Relaxed structures from a DFT study of N on O's site in SrBi2Ta2O9 (Cmc21)

They can include metastable forms and reference structures, such as a clean host or a free molecule. Learned potentials proposed many of the starting structures, and made any amorphous part.

A periodic cell (Bi16NO71Sr8Ta16, net moment 1 μB), relaxed in HSE06 with forces of up to 0.13 eV/Å left:
112
Lattice="0 0 -11.1166 0 11.1055 -5.5583 12.5713 -2.7764 0" pbc="T T T"
O 10.46 8.395 -15.515
O 1.682 8.363 -15.423
O 6.251 8.459 -15.13
O 12.569 3.914 -14.102
O 8.651 4.549 -14.112
O 3.917 7.319 -14.12
Ta 10.481 4.172 -14.014
Sr 12.557 6.925 -14.004
Ta 2.082 6.951 -14.019
Bi 5.051 3.976 -13.483
Bi 7.544 6.746 -13.476
Bi 5.024 9.501 -13.473
O 10.488 2.698 -12.739
O 2.088 5.472 -12.746
O 10.487 8.261 -12.75
O 1.694 2.718 -12.631
O 10.893 5.497 -12.64
O 1.682 8.274 -12.64
O 6.305 2.671 -12.373
O 6.31 5.421 -12.34
O 6.261 8.184 -12.343
O 8.648 1.008 -11.353
O 8.661 6.585 -11.373
O 3.914 9.332 -11.353
O 3.93 3.789 -11.341
O 0.006 4.381 -11.296
O 0.013 9.969 -11.344
Sr 12.564 -1.399 -11.233
Ta 10.481 1.374 -11.233
Sr 12.569 4.14 -11.22
Ta 2.094 4.16 -11.239
Ta 10.492 6.929 -11.242
Ta 2.08 9.691 -11.221
Bi 7.505 -1.197 -10.713
Bi 4.995 1.591 -10.662
Bi 7.542 4.341 -10.709
Bi 5.045 7.118 -10.687
O 2.083 0.053 -9.957
O 10.474 2.835 -9.959
O 2.093 5.621 -9.966
O 10.495 8.388 -9.96
O 10.878 0.033 -9.86
O 10.893 5.596 -9.871
O 1.677 8.37 -9.86
O 1.734 2.817 -9.841
O 6.279 0.129 -9.56
O 6.295 2.929 -9.595
O 6.343 5.715 -9.585
O 6.253 8.479 -9.561
O 12.563 -1.652 -8.56
N 3.956 1.876 -8.58
O 8.656 4.561 -8.559
O 3.914 7.321 -8.565
Ta 10.452 -1.372 -8.455
O 8.628 -1.004 -8.539
O 12.568 3.92 -8.544
Ta 10.488 4.182 -8.456
Ta 1.987 1.376 -8.435
Sr 12.559 1.411 -8.447
Ta 2.081 6.949 -8.448
Sr 12.567 6.953 -8.433
Bi 7.532 1.192 -7.914
Bi 4.988 3.929 -7.923
Bi 7.541 6.731 -7.91
Bi 5.029 9.525 -7.914
O 2.141 -0.069 -7.196
O 10.477 2.706 -7.188
O 2.079 5.469 -7.194
O 10.477 8.258 -7.184
O 10.896 -0.054 -7.086
O 1.619 2.713 -7.065
O 10.889 5.505 -7.081
O 1.675 8.273 -7.079
O 6.291 -0.134 -6.787
O 6.27 2.648 -6.781
O 6.317 5.425 -6.757
O 6.255 8.19 -6.778
O 8.65 0.999 -5.808
O 3.895 3.766 -5.831
O 8.655 6.558 -5.781
O 12.568 7.185 -5.752
O 3.915 9.329 -5.793
Ta 10.484 1.378 -5.68
O 12.561 1.642 -5.748
Ta 2.061 4.147 -5.677
Sr 12.565 4.155 -5.658
Ta 10.485 6.932 -5.673
Ta 2.081 9.706 -5.675
Sr 12.546 -1.404 -5.628
Bi 7.527 4.354 -5.158
Bi 5.038 7.113 -5.152
Bi 7.53 -1.198 -5.134
Bi 5.026 1.572 -5.136
O 2.089 0.061 -4.407
O 10.459 2.835 -4.401
O 2.098 5.609 -4.405
O 10.882 0.043 -4.305
O 1.678 2.818 -4.298
O 10.884 5.59 -4.303
O 6.307 0.149 -4.012
O 6.252 2.919 -4.023
O 6.304 5.681 -4
O 8.651 -1.021 -3.029
O 0.001 1.146 -2.974
O 3.921 1.762 -3.024
Ta 10.482 -1.378 -2.897
Ta 2.085 1.399 -2.895
Sr 12.569 1.397 -2.876
Bi 7.54 1.214 -2.357
O 2.091 -0.08 -1.633
O 10.881 -0.052 -1.523
O 6.339 -0.165 -1.253

A periodic cell (Bi16NO71Sr8Ta16, charge -1), relaxed in HSE06:
112
Lattice="0 0 -11.1166 0 11.1055 -5.5583 12.5713 -2.7764 0" pbc="T T T"
O 10.443 8.399 -15.529
O 1.686 8.377 -15.42
O 6.272 8.452 -15.131
O 8.659 4.561 -14.112
O 0.003 6.691 -14.101
O 3.917 7.327 -14.116
Ta 10.487 4.186 -14.016
Ta 2.088 6.953 -14.013
Sr 0.014 9.745 -13.996
Bi 5.04 3.954 -13.47
Bi 7.541 6.74 -13.476
Bi 5.04 9.521 -13.474
O 10.474 2.708 -12.75
O 2.097 5.478 -12.747
O 10.458 8.254 -12.745
O 1.681 2.725 -12.638
O 10.902 5.504 -12.639
O 1.678 8.275 -12.637
O 6.303 2.674 -12.367
O 6.301 5.42 -12.338
O 6.265 8.185 -12.343
O 8.651 1.01 -11.355
O 8.656 6.562 -11.367
O 3.917 9.352 -11.363
O 12.565 1.641 -11.324
O 3.912 3.777 -11.323
O 12.563 7.182 -11.311
Sr 0 1.38 -11.199
Ta 10.489 1.384 -11.237
Ta 2.079 4.156 -11.233
Sr 0 6.935 -11.216
Ta 10.488 6.931 -11.237
Ta 2.083 9.716 -11.246
Bi 7.556 -1.2 -10.685
Bi 7.528 4.339 -10.713
Bi 5.048 7.126 -10.69
Bi 4.955 1.563 -10.559
O 2.097 0.075 -9.962
O 10.469 2.846 -9.964
O 2.084 5.619 -9.962
O 10.481 8.393 -9.965
O 10.876 0.057 -9.867
O 1.659 2.825 -9.866
O 10.881 5.594 -9.861
O 1.68 8.373 -9.865
O 6.298 2.917 -9.577
O 6.338 5.717 -9.594
O 6.255 8.484 -9.563
O 6.312 0.108 -9.545
O 12.511 -1.637 -8.553
O 8.651 -0.977 -8.571
O 3.914 7.324 -8.574
Ta 10.507 -1.378 -8.451
Ta 2.149 1.424 -8.451
N 3.988 1.815 -8.536
O 12.567 3.919 -8.539
Ta 10.486 4.18 -8.453
O 8.652 4.551 -8.55
Ta 2.084 6.961 -8.458
Sr 12.567 1.399 -8.441
Sr 0.002 9.73 -8.443
Bi 7.557 1.174 -7.911
Bi 4.948 3.838 -7.939
Bi 7.529 6.713 -7.904
Bi 5.048 9.543 -7.907
O 2.058 -0.076 -7.179
O 10.472 2.702 -7.188
O 2.09 5.483 -7.188
O 10.481 8.254 -7.192
O 10.883 -0.045 -7.073
O 1.649 2.733 -7.079
O 10.895 5.502 -7.079
O 1.681 8.282 -7.08
O 6.316 -0.146 -6.78
O 6.294 2.646 -6.756
O 6.247 8.179 -6.785
O 6.311 5.437 -6.733
O 8.654 1 -5.785
O 12.567 1.646 -5.757
O 3.896 3.745 -5.808
O 8.662 6.553 -5.781
O 3.919 9.347 -5.79
O 0.002 9.97 -5.753
Sr 0.005 1.37 -5.673
Ta 10.488 1.381 -5.674
Ta 2.068 4.155 -5.681
Sr 0.004 6.937 -5.657
Ta 10.489 6.936 -5.675
Ta 2.086 9.716 -5.673
Bi 5.039 1.565 -5.152
Bi 7.51 4.348 -5.177
Bi 5.056 7.106 -5.16
Bi 7.547 -1.198 -5.117
O 2.09 0.063 -4.401
O 10.472 2.846 -4.404
O 2.102 5.617 -4.405
O 10.899 0.047 -4.305
O 1.669 2.823 -4.303
O 10.9 5.602 -4.303
O 6.314 0.147 -4.01
O 6.242 2.921 -4.023
O 6.305 5.679 -3.995
O 8.666 -1.016 -3.032
O 0.002 1.139 -2.985
O 3.914 1.766 -3.023
Ta 10.497 -1.377 -2.899
Ta 2.08 1.403 -2.899
Sr -0.001 4.183 -2.878
Bi 7.536 1.222 -2.335
O 2.092 -0.07 -1.63
O 10.89 -0.051 -1.523
O 6.359 -0.18 -1.254

A periodic cell (Bi16NO71Sr8Ta16, charge +5), relaxed in DD-RSH-CAM with forces of up to 0.14 eV/Å left:
112
Lattice="0 0 -11.1166 0 11.1055 -5.5583 12.5713 -2.7764 0" pbc="T T T"
O 10.489 8.401 -15.459
O 1.744 8.378 -15.432
O 6.341 8.403 -15.056
O 8.642 4.499 -14.186
O 12.532 4.011 -14.113
O 3.935 7.24 -14.112
Ta 10.54 4.181 -14.002
Sr 12.553 6.899 -14.009
Ta 2.077 6.975 -14.004
Bi 7.563 6.808 -13.553
Bi 5.013 9.51 -13.413
Bi 5.081 3.978 -13.253
O 10.53 2.746 -12.711
O 1.745 2.779 -12.662
O 10.836 5.538 -12.66
O 1.952 5.567 -12.697
O 1.701 8.334 -12.663
O 10.491 8.311 -12.711
O 6.254 8.12 -12.366
O 6.395 5.46 -12.324
O 6.208 2.478 -12.228
O 8.719 0.969 -11.443
O 3.924 4.058 -11.448
O 3.951 9.396 -11.43
Bi 4.955 0.985 -11.259
Sr 0.002 1.409 -11.282
O 0.011 4.373 -11.263
Sr 0.025 6.949 -11.251
Ta 2.123 9.74 -11.252
O 0.013 9.949 -11.308
Ta 10.547 1.398 -11.215
Ta 2.086 4.207 -11.232
O 8.69 6.482 -11.229
Ta 10.574 6.968 -11.211
Bi 7.504 -1.35 -10.796
Bi 5.118 7.042 -10.847
Bi 7.785 4.63 -10.675
O 10.893 0.021 -9.864
O 2.188 0.081 -9.909
O 1.811 2.796 -9.869
O 10.5 2.833 -9.923
O 2.073 5.595 -9.897
O 10.933 5.594 -9.887
O 1.836 8.369 -9.869
O 10.52 8.386 -9.919
O 6.278 0.092 -9.803
O 6.303 5.648 -9.61
O 6.235 8.396 -9.624
O 4.89 2.447 -9.353
O 8.706 4.655 -8.584
O 0.028 6.793 -8.58
O 8.643 -0.895 -8.494
O 0.035 1.152 -8.537
Ta 1.885 1.394 -8.471
Sr 0.014 4.243 -8.451
Ta 10.481 -1.344 -8.445
N 4.243 1.923 -8.446
Ta 10.532 4.225 -8.444
Ta 1.989 6.999 -8.449
Sr 0.02 9.781 -8.449
O 3.98 6.992 -8.288
Bi 5.056 9.325 -7.971
Bi 7.673 0.914 -7.936
Bi 4.683 4.942 -7.947
Bi 7.714 6.778 -7.771
O 4.766 1.909 -7.369
O 2.109 -0.004 -7.168
O 10.594 2.772 -7.169
O 1.903 5.542 -7.169
O 10.592 8.331 -7.153
O 10.958 -0.035 -7.129
O 1.807 2.766 -7.12
O 10.933 5.561 -7.097
O 1.729 8.351 -7.096
O 6.393 -0.259 -6.816
O 6.308 5.531 -6.816
O 6.355 8.255 -6.716
O 8.702 0.993 -5.992
O 3.938 4.318 -5.92
O 8.7 6.638 -5.84
O 3.952 9.518 -5.82
Ta 10.545 1.397 -5.689
Ta 2.102 4.211 -5.669
O 0.001 4.332 -5.718
Ta 10.567 6.963 -5.657
Ta 2.103 9.727 -5.654
O 0.016 9.976 -5.662
Sr 0.031 1.429 -5.622
Sr 0.008 6.933 -5.648
Bi 7.553 -1.266 -5.055
Bi 5.05 7.077 -4.996
Bi 7.61 4.299 -4.946
Bi 4.968 1.418 -4.739
O 2.109 0.042 -4.373
O 10.476 2.81 -4.391
O 10.838 0.034 -4.336
O 1.895 2.809 -4.34
O 1.976 5.619 -4.348
O 10.845 5.596 -4.325
O 6.323 2.856 -4.047
O 6.386 5.724 -3.972
O 6.317 0.024 -3.947
O 0.051 1.24 -3.037
Ta 10.509 -1.329 -2.885
O 8.663 -0.978 -2.948
Ta 2.04 1.411 -2.868
O 3.984 1.565 -2.86
Sr 0.03 4.211 -2.908
Bi 7.719 1.162 -2.274
O 1.978 0 -1.564
O 10.94 -0.004 -1.559
O 6.348 -0.213 -1.315

A periodic cell (Bi16NO71Sr8Ta16, charge +3, net moment 2 μB), relaxed in DD-RSH-CAM with forces of up to 0.21 eV/Å left:
112
Lattice="0 0 -11.1166 0 11.1055 -5.5583 12.5713 -2.7764 0" pbc="T T T"
O 10.478 8.36 -15.461
O 1.676 8.343 -15.433
O 6.243 8.574 -15.129
O 8.67 4.544 -14.191
O 3.907 7.305 -14.164
O 12.542 3.949 -14.092
Ta 10.537 4.16 -13.995
Ta 2.071 6.945 -14.023
Sr 12.556 6.882 -13.991
Bi 5.025 9.582 -13.471
Bi 5.074 4.095 -13.418
Bi 7.582 6.808 -13.406
O 10.519 2.727 -12.701
O 2.049 5.499 -12.712
O 10.533 8.289 -12.709
O 1.694 2.714 -12.643
O 10.86 5.514 -12.648
O 1.68 8.263 -12.648
O 6.28 2.639 -12.373
O 6.226 8.192 -12.384
O 6.377 5.432 -12.346
O 8.696 1.007 -11.401
O 3.925 3.843 -11.409
O 3.918 9.339 -11.422
Sr 12.558 -1.407 -11.268
O 0.016 4.34 -11.301
O 8.67 6.605 -11.343
O 0.025 9.9 -11.278
Ta 10.528 1.365 -11.225
Ta 2.073 4.151 -11.248
Sr 0.013 6.908 -11.212
Ta 10.51 6.923 -11.209
Ta 2.061 9.694 -11.232
Bi 7.514 -1.183 -10.78
Bi 5.147 1.715 -10.781
Bi 4.979 7.308 -10.792
Bi 7.594 4.424 -10.631
O 2.1 0.022 -9.91
O 10.894 -0.009 -9.869
O 1.783 2.752 -9.862
O 10.525 2.787 -9.914
O 2.031 5.53 -9.915
O 10.896 5.56 -9.884
O 1.804 8.315 -9.861
O 10.525 8.353 -9.911
O 6.438 0.256 -9.648
O 6.139 3.17 -9.619
O 6.303 5.802 -9.603
O 6.144 8.57 -9.597
O 8.686 4.589 -8.596
O 8.66 -0.886 -8.474
O 0.005 1.13 -8.54
Ta 1.883 1.354 -8.46
O 0.025 6.72 -8.526
O 3.968 6.944 -8.526
Ta 10.49 -1.374 -8.435
Sr 0.013 4.205 -8.431
Ta 10.499 4.172 -8.44
Ta 2.055 6.919 -8.429
Sr 0.013 9.693 -8.44
N 4.057 1.601 -8.345
Bi 4.951 4.758 -8.326
Bi 7.711 0.964 -7.948
Bi 5.094 9.583 -7.879
Bi 7.683 6.825 -7.786
O 4.878 2.035 -7.583
O 2.025 -0.076 -7.163
O 10.502 2.72 -7.158
O 10.938 -0.061 -7.113
O 1.729 2.702 -7.091
O 2.041 5.463 -7.14
O 10.901 5.511 -7.094
O 1.746 8.274 -7.087
O 10.499 8.28 -7.142
O 6.33 5.438 -6.927
O 6.389 -0.189 -6.827
O 6.34 8.267 -6.768
O 8.701 0.92 -5.85
O 8.675 6.549 -5.83
Ta 10.544 1.372 -5.661
O 12.536 1.575 -5.736
Sr 0.017 6.893 -5.666
Ta 10.557 6.928 -5.658
O 12.561 7.165 -5.738
O 3.927 9.333 -5.735
Ta 2.112 9.691 -5.662
Sr 12.555 -1.413 -5.617
O 3.911 3.798 -5.595
Ta 2.129 4.118 -5.646
Bi 7.528 -1.137 -5.071
Bi 5.031 7.206 -5.056
Bi 7.618 4.443 -4.983
Bi 4.902 1.646 -4.852
O 2.102 0.014 -4.375
O 10.476 2.787 -4.361
O 2.009 5.576 -4.355
O 10.878 -0.005 -4.303
O 1.665 2.761 -4.305
O 10.877 5.563 -4.324
O 6.285 2.966 -4
O 6.372 5.783 -3.984
O 6.303 0.164 -3.916
O 8.654 -1.01 -2.966
O 0.025 1.118 -2.952
O 3.907 1.732 -3.003
Ta 10.48 -1.374 -2.884
Ta 2.009 1.374 -2.873
Sr 0.013 4.174 -2.903
Bi 7.615 1.222 -2.338
O 2.07 -0.071 -1.582
O 10.912 -0.047 -1.541
O 6.348 -0.117 -1.23

A periodic cell (Bi16NO71Sr8Ta16, charge +2, net moment 1 μB), relaxed in DD-RSH-CAM with forces of up to 0.15 eV/Å left:
112
Lattice="0 0 -11.1166 0 11.1055 -5.5583 12.5713 -2.7764 0" pbc="T T T"
O 1.689 8.359 -15.457
O 10.554 8.388 -15.492
O 6.333 8.419 -15.07
O 12.544 3.969 -14.122
O 8.672 4.536 -14.145
O 3.9 7.308 -14.115
Ta 10.529 4.191 -14.009
Ta 2.065 6.971 -14.017
Sr 0.005 9.746 -14.034
Bi 7.518 6.807 -13.542
Bi 5.014 9.485 -13.401
Bi 5.059 3.944 -13.304
O 10.512 2.741 -12.723
O 1.698 2.761 -12.665
O 10.882 5.534 -12.665
O 1.986 5.553 -12.715
O 1.668 8.338 -12.676
O 10.47 8.298 -12.725
O 6.412 5.396 -12.349
O 6.23 8.123 -12.345
O 6.175 2.466 -12.241
O 8.708 0.94 -11.405
O 3.901 3.948 -11.439
O 3.915 9.355 -11.386
O 12.569 1.609 -11.302
O 8.698 6.456 -11.261
O 12.559 7.207 -11.342
Bi 4.972 0.982 -11.171
Sr 0.024 1.388 -11.235
Ta 10.524 1.391 -11.233
Ta 2.077 4.172 -11.243
Sr 0.024 6.923 -11.245
Ta 10.579 6.959 -11.236
Ta 2.096 9.711 -11.241
Bi 7.764 4.633 -10.731
Bi 5.063 7.036 -10.668
Bi 7.636 -1.245 -10.639
O 10.492 8.381 -9.951
O 1.985 0.02 -9.932
O 10.908 0.028 -9.883
O 1.744 2.819 -9.874
O 10.501 2.831 -9.948
O 2.066 5.608 -9.936
O 10.948 5.59 -9.895
O 1.696 8.374 -9.897
O 6.311 0.104 -9.772
O 6.361 5.659 -9.582
O 6.242 8.459 -9.596
O 4.961 2.268 -9.245
O 8.67 -0.999 -8.628
N 3.957 1.793 -8.628
O 8.708 4.615 -8.597
O 3.929 7.321 -8.584
Ta 10.505 -1.35 -8.459
O 0.035 1.188 -8.507
Sr 0.009 4.197 -8.469
Ta 10.533 4.205 -8.462
O 0.028 6.732 -8.537
Ta 2.057 6.959 -8.462
Ta 2.029 1.412 -8.441
Sr 0.027 9.753 -8.446
Bi 4.976 9.352 -7.97
Bi 7.514 1.207 -7.785
Bi 7.606 6.755 -7.775
Bi 4.971 4.144 -7.616
O 2.116 -0.009 -7.155
O 10.536 2.758 -7.182
O 2.082 5.531 -7.163
O 10.512 8.313 -7.176
O 10.895 -0.019 -7.114
O 1.671 2.785 -7.073
O 10.9 5.541 -7.109
O 1.721 8.318 -7.115
O 6.321 -0.175 -6.802
O 6.244 2.68 -6.768
O 6.221 8.162 -6.78
O 6.331 5.473 -6.674
O 8.658 1.067 -5.919
O 12.56 1.646 -5.76
O 3.913 3.926 -5.754
O 8.682 6.63 -5.823
O 12.562 7.162 -5.792
O 3.921 9.475 -5.8
Sr 0.004 1.406 -5.667
Ta 10.515 1.408 -5.693
Ta 2.027 4.176 -5.667
Sr 0.003 6.956 -5.675
Ta 10.537 6.951 -5.68
Ta 2.063 9.72 -5.67
Bi 7.556 -1.236 -5.061
Bi 5.076 7.122 -5.059
Bi 5.075 1.568 -5.008
Bi 7.599 4.304 -4.987
O 2.061 0.041 -4.383
O 10.864 0.053 -4.354
O 10.471 2.825 -4.397
O 2.017 5.61 -4.367
O 1.705 2.823 -4.322
O 10.87 5.598 -4.335
O 6.372 0.151 -4.029
O 6.32 2.9 -3.958
O 6.373 5.732 -3.975
O 12.563 -1.59 -3.022
O 8.671 -0.973 -3.043
O 3.92 1.714 -3.001
Ta 10.529 -1.353 -2.896
Ta 2.068 1.409 -2.902
Sr 0.007 4.205 -2.886
Bi 7.633 1.153 -2.326
O 2.028 -0.008 -1.598
O 10.916 -0.017 -1.563
O 6.343 -0.192 -1.311

A periodic cell (Bi16NO71Sr8Ta16, charge +1), relaxed in DD-RSH-CAM with forces of up to 0.20 eV/Å left:
112
Lattice="0 0 -11.1166 0 11.1055 -5.5583 12.5713 -2.7764 0" pbc="T T T"
O 10.454 8.381 -15.485
O 1.665 8.374 -15.426
O 6.224 8.552 -15.128
O 12.556 3.943 -14.101
O 8.68 4.562 -14.143
O 3.893 7.335 -14.147
Ta 10.541 4.187 -13.997
Ta 2.056 6.956 -14.019
Sr 0.028 9.76 -13.993
Bi 5.029 4.006 -13.404
Bi 7.554 6.783 -13.406
Bi 4.987 9.525 -13.411
O 10.536 2.74 -12.712
O 2.062 5.518 -12.721
O 1.661 8.288 -12.651
O 10.491 8.299 -12.716
O 1.685 2.736 -12.646
O 10.891 5.533 -12.649
O 6.206 2.558 -12.4
O 6.368 5.376 -12.355
O 6.188 8.125 -12.359
O 8.701 0.988 -11.385
O 3.912 3.817 -11.432
O 3.89 9.321 -11.382
O 0.036 4.384 -11.299
O 8.67 6.563 -11.341
O 12.563 7.174 -11.288
Sr 0.043 1.393 -11.184
Ta 10.52 1.374 -11.233
Ta 2.064 4.173 -11.228
Sr 0.005 6.929 -11.211
Ta 10.513 6.941 -11.214
Ta 2.046 9.718 -11.24
Bi 7.557 -1.199 -10.709
Bi 5.064 1.62 -10.707
Bi 7.608 4.426 -10.688
Bi 4.982 7.198 -10.677
O 2.127 0.049 -9.922
O 10.921 0.037 -9.883
O 1.79 2.802 -9.863
O 10.516 2.812 -9.94
O 2.09 5.589 -9.927
O 10.9 5.586 -9.882
O 1.693 8.355 -9.87
O 10.499 8.376 -9.923
O 6.141 3.122 -9.69
O 6.418 0.237 -9.642
O 6.315 5.729 -9.576
O 6.192 8.515 -9.586
O 8.697 -0.834 -8.556
O 8.697 4.58 -8.626
O 3.906 7.279 -8.561
O 12.554 -1.593 -8.529
O 0.004 6.708 -8.542
Ta 10.592 -1.362 -8.442
Ta 2.228 1.43 -8.42
Sr 0.037 4.171 -8.426
Ta 10.518 4.171 -8.447
Sr 12.57 6.946 -8.44
Ta 2.057 6.97 -8.434
N 4.047 1.733 -8.19
Bi 4.994 4.294 -8.202
Bi 7.643 0.955 -7.939
Bi 5.046 9.461 -7.869
Bi 7.617 6.694 -7.832
O 5.159 2.145 -7.545
O 10.487 2.733 -7.161
O 10.508 8.283 -7.158
O 2.009 -0.065 -7.145
O 10.906 -0.026 -7.088
O 1.661 2.756 -7.071
O 2.058 5.513 -7.149
O 10.908 5.519 -7.096
O 1.68 8.306 -7.087
O 6.412 5.196 -6.907
O 6.395 -0.269 -6.81
O 6.252 8.1 -6.782
O 8.687 0.955 -5.808
O 8.685 6.529 -5.825
O 3.902 9.299 -5.77
Sr 0.02 1.391 -5.68
Ta 10.518 1.388 -5.659
O 12.537 1.629 -5.732
O 3.894 3.794 -5.668
Ta 2.102 4.144 -5.67
Sr 0.009 6.919 -5.664
Ta 10.535 6.946 -5.666
O 12.566 7.199 -5.732
Ta 2.087 9.723 -5.648
Bi 7.534 -1.166 -5.063
Bi 4.875 1.626 -4.952
Bi 7.64 4.407 -4.984
Bi 5.009 7.179 -5.045
O 2.096 0.037 -4.375
O 10.466 2.827 -4.368
O 2.031 5.611 -4.369
O 10.892 0.025 -4.3
O 1.66 2.803 -4.307
O 10.892 5.592 -4.317
O 6.251 2.949 -4.098
O 6.3 0.158 -3.968
O 6.395 5.776 -4.011
O 3.885 1.781 -3.05
O 8.676 -0.992 -2.97
O 0.021 1.134 -2.979
Ta 10.501 -1.362 -2.885
Ta 2.008 1.397 -2.882
Sr 0.012 4.19 -2.904
Bi 7.554 1.152 -2.344
O 2.08 -0.043 -1.588
O 10.938 -0.036 -1.536
O 6.363 -0.215 -1.225

A periodic cell (Bi16NO71Sr8Ta16, net moment 1 μB), relaxed in DD-RSH-CAM:
112
Lattice="0 0 -11.1166 0 11.1055 -5.5583 12.5713 -2.7764 0" pbc="T T T"
O 10.493 8.37 -15.501
O 1.673 8.349 -15.446
O 6.214 8.505 -15.135
O 12.568 3.927 -14.113
O 8.677 4.544 -14.136
O 3.889 7.315 -14.145
Ta 10.5 4.172 -14.021
Ta 2.062 6.949 -14.025
Sr 12.554 6.927 -14.018
Bi 5.05 3.969 -13.435
Bi 7.547 6.733 -13.419
Bi 5.021 9.489 -13.417
O 1.684 2.731 -12.656
O 10.522 2.723 -12.725
O 2.054 5.497 -12.729
O 10.9 5.51 -12.663
O 1.673 8.286 -12.665
O 10.517 8.287 -12.734
O 6.28 2.629 -12.391
O 6.348 5.375 -12.341
O 6.223 8.138 -12.347
O 8.674 1.017 -11.374
O 3.903 3.79 -11.369
O 8.688 6.594 -11.391
O 3.885 9.334 -11.376
O 0.011 9.956 -11.354
O 0.006 4.367 -11.306
Sr 12.563 -1.403 -11.247
Ta 10.502 1.374 -11.239
Sr 12.569 4.134 -11.235
Ta 2.075 4.156 -11.245
Ta 10.512 6.929 -11.248
Ta 2.059 9.689 -11.228
Bi 7.512 -1.186 -10.656
Bi 7.549 4.356 -10.652
Bi 5.012 1.597 -10.628
Bi 5.044 7.13 -10.631
O 2.062 5.594 -9.951
O 2.047 0.028 -9.941
O 10.884 0.02 -9.883
O 1.728 2.8 -9.863
O 10.508 2.811 -9.945
O 10.901 5.583 -9.894
O 1.669 8.356 -9.884
O 10.529 8.364 -9.947
O 6.314 0.169 -9.566
O 6.262 2.973 -9.611
O 6.38 5.759 -9.585
O 6.214 8.524 -9.566
O 12.561 -1.639 -8.571
O 8.654 -1.009 -8.563
N 3.941 1.88 -8.584
O 12.568 3.932 -8.555
O 8.682 4.554 -8.582
O 3.887 7.317 -8.587
Ta 10.471 -1.373 -8.461
Sr 12.557 1.416 -8.461
Ta 10.507 4.182 -8.462
Ta 2.061 6.948 -8.455
Ta 1.965 1.376 -8.439
Sr 12.567 6.956 -8.447
Bi 7.532 1.183 -7.859
Bi 4.985 3.92 -7.878
Bi 5.028 9.512 -7.858
Bi 7.544 6.719 -7.85
O 2.102 -0.042 -7.179
O 10.51 2.731 -7.173
O 2.044 5.494 -7.179
O 10.511 8.282 -7.169
O 10.902 -0.04 -7.11
O 1.604 2.725 -7.087
O 10.896 5.518 -7.104
O 1.668 8.287 -7.103
O 6.326 -0.18 -6.791
O 6.234 2.605 -6.787
O 6.356 5.38 -6.758
O 6.219 8.146 -6.781
O 3.865 3.769 -5.851
O 8.675 1.005 -5.826
O 12.559 1.629 -5.757
O 8.683 6.564 -5.8
O 12.568 7.172 -5.762
O 3.888 9.338 -5.811
Ta 10.502 1.378 -5.686
Ta 2.04 4.144 -5.683
Sr 12.565 4.15 -5.673
Ta 10.506 6.932 -5.678
Ta 2.06 9.705 -5.68
Sr 12.543 -1.409 -5.642
Bi 7.532 -1.187 -5.08
Bi 5.026 1.587 -5.084
Bi 7.527 4.368 -5.107
Bi 5.037 7.125 -5.096
O 2.055 0.034 -4.392
O 10.491 2.811 -4.387
O 2.063 5.583 -4.391
O 10.889 0.03 -4.328
O 1.667 2.804 -4.321
O 10.893 5.578 -4.326
O 6.345 0.195 -4.016
O 6.212 2.968 -4.032
O 6.342 5.728 -4.004
O 8.677 -1.032 -3.049
O 0 1.158 -2.985
O 3.894 1.754 -3.044
Ta 10.502 -1.379 -2.904
Ta 2.065 1.398 -2.902
Sr 12.568 1.402 -2.891
Bi 7.552 1.201 -2.308
O 2.058 -0.054 -1.616
O 10.889 -0.039 -1.547
O 6.377 -0.205 -1.254
